Q: What does PET-OMAD-S+D3(BJ) (machine-learned potential) give for monoclinic silver tetrachloroaurate in C2/m (+1.5% [001] uniaxial strain)?
A: The V/N is 23.8 A^3/atom.
As measured, unstrained AgAuCl4 (C2/c) has a volume of 24.88 Å³/atom (diffraction).